Simulation summary

BeHgZn2S4 (space group P3m1) by HSE06@PBE → computed minimum direct energy gap 1.997 eV
Sb2Se2Te (space group R-3m) by GW (G0W0 from PBE) → computed minimum direct energy gap 0.309 eV
LuIn3O6 (space group Cm), same cell size and shape as GaIn3O6 by DFT-PBEsol → computed minimum direct energy gap 1.609 eV
CsNaF2 (space group R-3m) by HSE06@PBE → computed minimum direct energy gap 7.521 eV
W2MoO9 (space group Cmmm), (001)-plane biaxial strain: +3.6%, cell clamped out of plane by MS2 → computed minimum direct energy gap 0.872 eV
AlN (space group F-43m), +1% uniaxial strain along [001] by PBE0+D4 → computed minimum direct energy gap 6.015 eV [expt.: AlN (F-43m): smallest direct gap = 5.93 eV (film, spectroscopic ellipsometry)]
GeSi5N8 (space group R-3m), at 12 GPa by DFT-PBE → computed minimum direct energy gap 2.619 eV
SnWO5 (space group Pm) by HSE06@PBE → computed minimum direct energy gap 2.689 eV
Mo2S3Se (space group P2_1/m) by DFT-HSE06 → computed minimum direct energy gap 1.887 eV
Ga2CS (space group P3m1), +2% biaxial strain in the (0001) plane by HSE06@PBE → computed minimum direct energy gap 1.742 eV
SnSSe (space group P3m1) by SCAN → computed minimum direct energy gap 1.181 eV
Mg3As2 (space group Pn-3m) by HSE03 → computed minimum direct energy gap 1.361 eV [expt.: Mg3As2 (cubic, Ia-3): band gap = 2.6 eV]
ScGaO3 (space group R3c) by mBJ → computed minimum direct energy gap 6.021 eV
GaAlO3 (space group R3c) by DFT-HSE06 → computed minimum direct energy gap 5.867 eV [expt.: GaAlO3 (alloy, R-3c): band gap = 6.45 eV (film, XPS energy-loss onset)]
perovskite potassium magnesium fluoride (space group Pm-3m) by DFT-PBEsol → computed minimum direct energy gap 7.399 eV
h-magnesium oxide by DFT-r2SCAN → computed minimum direct energy gap 4.092 eV [expt.: MgO (Fm-3m): band gap = 7.7 eV (direct, optical)]
AlSbO4 (aluminum antimonate) (space group P3_121), -3% isotropic strain within the (0001) plane by HSE06@PBE → computed minimum direct energy gap 4.473 eV
AlScO3 (space group Pm-3m) by DFT-PBE → computed minimum direct energy gap 2.241 eV
PbMgS2 (space group P3m1) by HSE06@PBE → computed minimum direct energy gap 2.327 eV
BaSrPt2O6 (space group P-6m2), at 7.5 GPa by HSE03 → computed minimum direct energy gap 3.528 eV
cubic ScPb2TaO6 (space group Fm-3m) by DFT (LDA) → computed minimum direct energy gap 2.472 eV
CdAgPO4 (space group Cmcm), (001)-plane biaxial strain: -1.5%, cell clamped out of plane by HSE06@PBE → computed minimum direct energy gap 3.728 eV
LaScB2O6 (space group R-3), +1.5% uniaxial strain along [11-20] by PBE0 → computed minimum direct energy gap 7.387 eV
tetragonal PbTiO3 (space group P4mm), -1.5% uniaxial strain along [100] by WC → computed minimum direct energy gap 2.651 eV
MoSeS (molybdenum sulfide selenide) (space group C2/m), +2% isotropic strain within the (100) plane by PBE+D3(BJ) → computed minimum direct energy gap 1.274 eV
SrTiO3 (space group Pm-3m), on the lattice of SrHfO3 by DFT-HSE06 → computed minimum direct energy gap 3.260 eV [expt.: unstrained SrTiO3 (cubic perovskite, Pm-3m): smallest direct gap = 3.77 eV (single crystal, 300 K, spectroscopic ellipsometry)]
wurtzite cadmium selenide, +0.75% [11-20]/[1-100] shear strain by LAK → computed minimum direct energy gap 1.629 eV [expt.: unstrained CdSe (P63mc): band gap = 1.74 eV (300 K)]
orthorhombic magnesium germanium nitride, -2% isotropic strain within the (001) plane by r2SCAN+rVV10 → computed minimum direct energy gap 3.680 eV [expt.: MgGeN2 (Pna21): band gap = 4.28 eV (film, optical transmittance)]
InGa3Se4 (space group P3m1), on the lattice of InGa3S4 by DFT-HSE06 → computed minimum direct energy gap 2.193 eV
Li2SiO3 (space group Cmc21) by TPSS → computed minimum direct energy gap 5.839 eV
Zn8S2Se3Te3 (space group Pm), -4.5% biaxial strain in the (001) plane by PBE0@PBE → computed minimum direct energy gap 1.735 eV
NaLiNb2O6 (space group R3) by DFT-PBE → computed minimum direct energy gap 3.272 eV